Simulation summary

- Ga2MnGeTe5 (P3m1): rev-vdW-DF2 magnetic moment 0.39 Bohr magnetons per atom
- LaAgW2O8 (C2/m): SCAN (remark: doubtful: it includes the strain energy of another functional's geometry) ΔEf -2.46 eV per atom
- BaYAs (I4/mmm), +2% biaxial strain in the (110) plane: AM05 DOS within ~0.2 eV of EF 1.010 states/eV per atom, energy difference ΔE with respect to the unstrained lattice 9.567 meV/atom, average of the two in-plane principal stresses (tension taken as positive) 2.632 GPa
- Cd1 Mg1 S1 Te1 (P3m1, No. 156), +3% biaxial strain in the (0001) plane: PW91 atomic volume 30.8 Å³ per atom
- Ba1 Mn1 Sb2 (I4/mmm, No. 139): PBE (remark: not the ground state) magnetic moment 1.03 Bohr magnetons per atom
- Al3 As1 P2 (P3m1, No. 156): MACE-MPA-0+D3(BJ) (machine-learned potential) elastic stiffness c44 35.44 GPa, Voigt-Reuss-Hill Poisson ratio ν_VRH 0.320, estimated Vickers hardness (empirical correlation) 6.066 GPa, longitudinal acoustic velocity (polycrystalline average) 7.256 km/s, vt (polycrystal) 3.735 km/s, ΘD (elastic) 451.8 K
- Li6 Mo1 O8 Si1 (Pm, No. 6), +3% biaxial strain in the (001) plane: PBE0@PBE calculated direct band gap 5.450 eV
- In₂Ge₂O₇ (indium digermanate) (Fd3̄m, No. 227), -0.5% biaxial strain in the (110) plane: r2SCAN atomic volume 10.4 Å³ per atom; vs observed: unstrained In2Ge2O7 (C2/m): volume 12.54 Å³/atom (diffraction)